First-principles data

DFT (LDA) predicts that HfMoN₂ (space group No. 187) (-1.5% equibiaxial strain in (101̄0)) has a calculated energy band gap of 0.0 eV.

evGW@r²SCAN gives C₈H₆O₂ (space group No. 14) a calculated energy band gap of 5.8 eV.

mBEEF predicts that Ag₂As₂CaLi₂ (space group No. 166) (-0.75% [0001] uniaxial strain) has a calculated energy band gap of 0.0 eV.

B3PW91 predicts that HLiSe (space group No. 9) has a calculated energy band gap of 4.2 eV.

DFT (r2SCAN) predicts that Al₃AsIn₃N₃P₂ (space group No. 1) has a calculated energy band gap of 0.0 eV.

WC gives Ba₂CaSrTe₄ (space group No. 10) a calculated energy band gap of 1.4 eV.

DFT (r2SCAN) gives ordered In₀.₅Ga₀.₅P (space group No. 156) (-1.5% equibiaxial strain in (0001)) a calculated energy band gap of 1.0 eV. As measured, unstrained In0.5Ga0.5P (phase not stated) has a band gap of 1.86 eV (lattice-matched to GaAs; varies with ordering).

AM05 predicts that Fe₂Si₂Zr (space group No. 139) has a calculated energy band gap of 0.0 eV.

hybrid DFT (HSE06) gives Cu3P (space group Pm-3m) a calculated energy band gap of 1.4 eV.

DFT (r2SCAN) gives ordered Nb₀.₇₅Ta₀.₂₅Co (space group No. 123) a calculated energy band gap of 0.0 eV.

DFT (LDA) predicts that Ta2B (space group I4/mcm) (+1.5% biaxial strain in the (001) plane) has a calculated energy band gap of 0.0 eV. Measurements on unstrained Ta2B (C16 (Al2Cu type), I4/mcm) find a band gap of 0 eV (a metal, no gap).

rev-vdW-DF2 predicts that NbS₂ (space group No. 187) (at 1 GPa) has a calculated energy band gap of 0.0 eV. When NbS2 (P63/mmc) at ambient pressure is measured, the band gap is 0 eV (a metal, no gap).

HSE06+D3(BJ) gives AgF₂ (space group No. 64) (under biaxial strain of +1.5% in the (010) plane, other dimensions fixed) a calculated energy band gap of 0.0 eV. When unstrained AgF2 (alpha-AgF2, Pbca) is measured, the band gap is 2.2 eV (ceramic, spectroscopic ellipsometry).

HSEsol predicts that Ag₂Cu₃ (space group No. 166) has a calculated energy band gap of 0.0 eV.

hybrid DFT (HSE06) gives MgSeSnTe (space group No. 186) a calculated energy band gap of 1.2 eV.

DFT-PBEsol predicts that Cu₃Mg₂O₆Sb (space group No. 167) (-0.8% equibiaxial strain in (101̄0)) has a calculated energy band gap of 1.1 eV.

GW (G0W0 from PBE) gives NaO₇S₂Ta (space group No. 63) a calculated energy band gap of 4.8 eV.

GW (G0W0 from PBE) predicts that CaTaNO2 (space group P4/mmm) has a calculated energy band gap of 1.2 eV. Experimentally, CaTaNO2 (perovskite, Pnma) has a band gap of 2.4 eV.

r²SCAN+D3(BJ) gives C4H9PO4Te (space group Pc) a calculated energy band gap of 3.4 eV.

DFT-PBEsol gives Cu₃Pd₄Sn₂ (space group No. 12) (+1% equibiaxial strain in (100)) a calculated energy band gap of 0.0 eV.

revTPSS predicts that MnO₈Rh₂W (space group No. 65) (-3.6% equibiaxial strain in (100)) has a calculated energy band gap of 0.0 eV.

hybrid DFT (HSE06) predicts that Li2TiF6 (space group P42/mnm) has a calculated energy band gap of 6.8 eV.

DFT (LDA) predicts that BiTaO4 (space group P2/c) has a calculated energy band gap of 2.6 eV. As measured, BiTaO4 (P-1) has a band gap of 2.77 eV (powder, UV-visible diffuse reflectance).

hybrid DFT (HSE06) gives BaLaP₂Pd₂ (space group No. 164) (-3.6% equibiaxial strain in (0001)) a calculated energy band gap of 0.0 eV.